crystal & space group & observed & method & remark & calculated band gap [eV] \\
\hline
BaMgO2 & P3121, #152 & - & HSE & - & 4.71 \\
Th3Bi2N2 & I4/mmm, #139 & - & HSE & - & 0.00 \\
erniggliite (Tl2SnAs2S6) & - & optical gap = 1.68 eV (at an unstated temperature, by diffuse reflectance) & HSE & - & 1.67 \\
Li2BaSiS4 & I-42m, #121 & - & HSE & - & 3.71 \\
ErTaO4 & P2/c & - & HSE & 4f levels left out & 5.71 \\
barite-type CaSO4 & - & - & r²SCAN & - & 6.97 \\
ordered Sr0.5Ca0.5H2 & P21/m, #11 & - & HSE & - & 4.07 \\
TlYSe2 & R-3m & - & HSE & - & 1.75 \\
GaMoO4 & I41md, #109 & - & r2SCAN+U & - & 2.22 \\
NaBaTeF & P4/nmm, #129 & - & HSE & - & 3.55 \\
Zn5Se4S & R3m & ZnS0.2Se0.8 (P63mc): band gap = 2.84 eV (nanostructure, UV-vis absorption edge) & r²SCAN & - & 1.89 \\
ordered In0.25Ga1.75O3 & P-1, #2 & - & G0W0 with spin-orbit coupling & - & 4.60 \\
Li2Ni(CO3)2 & P21/c, #14 & - & HSE & - & 5.29 \\
MgSn2O5 & C2/c & - & HSE & - & 3.82 \\
Cd2Sn2Sb3N & C2, #5 & - & r²SCAN & - & 0.00 \\
BeFeTe2 & P-4m2 & - & HSE & - & 2.27 \\